Computed values

Within PBE+D3(BJ), LiNbNCl (space group P-6m2) (+0.8% biaxial strain in the (0001) plane) is found to have a volume of 13 Å³/atom.
SrBeO2 (space group Cmcm) was studied in MACE-MPA-0 (machine-learned potential), where its highest zone-centre vibration of the computed cell equals 894.4 cm⁻¹.
A sheet of BiSb3Se2Te4 was studied in HSE06, where its ionization energy equals 5.4 eV.
YRe2 (space group P63/mmc) (on the lattice of ZrRe2) was studied in r²SCAN, where its density of states within about 0.4 eV of the Fermi level equals 0.661 states/eV per atom.
Within PBE+D3(BJ), LuPO4 (space group P21/c) (remark: doubtful: it includes the strain energy of another functional's geometry) is found to have an energy relative to the P6222 structure of -24.64 meV/atom.
GeSi2O6 (space group C222) was studied in PBE, where its lattice constant a equals 5.197 Å, its lattice constant b equals 9.141 Å, its lattice constant c equals 5.724 Å, its density equals 2.745 g/cm³, its mean distance to the nearest neighbour equals 1.647 Å and its shortest distance from Si to its first shell of neighbours equals 1.630 Å.
Ru2PtAg (space group P3m1) (+3% biaxial strain in the (0001) plane, other dimensions held) was studied in PBE, where its density of states within about 0.4 eV of the Fermi level equals 0.776 states/eV per atom.
Within PBEsol, LiAlTe2 (space group I-42d) (on the lattice of LiGaTe2) is found to have a theoretical band gap of 2.3 eV.
WReS2Se2 (space group P3m1) was studied in LDA, where its density of states within about 0.2 eV of the Fermi level equals 0.501 states/eV per atom.
InGe (space group I-4m2) was studied in MACE-MPA-0 (machine-learned potential), where its volume equals 23 Å³/atom.
Within SevenNet-0 (machine-learned potential), WP2 (space group C2/m) is found to have a volume of 15 Å³/atom. When it is measured, the volume is 14.60 Å³/atom (diffraction).
corundum V2O3 (space group R-3c) (+2.4% uniaxial strain along [0001], other dimensions held) was studied in MACE-MPA-0 (machine-learned potential) (remark: doubtful: it relaxed to a cell whose proportions differ from the given one's by over 8%), where its energy relative to the unstrained cell equals 4.980 meV/atom and its uniaxial stress, positive in tension equals 6.324 GPa.
MnFeNi2 (space group Pmm2) was studied in MEAM (force field), where its bulk modulus equals 171 GPa.
CoGe (cobalt monogermanide) (space group Pm-3m) was studied in rev-vdW-DF2, where its bulk modulus equals 155 GPa.
Ni3CuAl4 (space group P4/mmm) (+3% uniaxial strain along [001]) was studied in PBEsol, where its volume equals 12 Å³/atom.
Within MACE-MPA-0 (machine-learned potential), Ga5AlP5As (space group Cm) is found to have a lowest optical phonon at the zone centre (negative if imaginary) of 62.21 cm⁻¹.
Sn2PbSi5 (space group Cmm2) was studied in r²SCAN, where its volume equals 26 Å³/atom.
Within PBEsol, MgCaO2 (space group R-3m) is found to have a hole mass (harmonic mean over directions) of 0.866 m_e.
Within r2SCAN+D3(BJ), cubic caesium lead bromide is found to have a bulk modulus of 22 GPa. As measured, CsPbBr3 (Pnma) has a bulk modulus of 15.5 GPa.
MgSnZn2O4 (space group P-42m) (+0.8% uniaxial strain along [001]) was studied in PBE (remark: doubtful), where its mean electron effective mass equals 0.54 m_e.
Within HSE06@PBE, β-quartz silicon(IV) oxide (+2% uniaxial strain along [0001]) is found to have a theoretical smallest direct gap of 7.624 eV. Experimentally, unstrained SiO2 (P42/mnm) has an optical gap of 8.75 eV (single crystal, 290 K, optical absorption threshold).
Within LDA, InGaAl2N4 (space group P-42m) is found to have a volume of 12 Å³/atom.
GaB2N2Sb (space group Cm) was studied in LDA+SOC, where its theoretical band gap equals 0.0 eV.
TaMo2CrN4 (space group P3m1) (at 3 GPa) was studied in PBEsol (remark: doubtful), where its theoretical band gap equals 0.0 eV.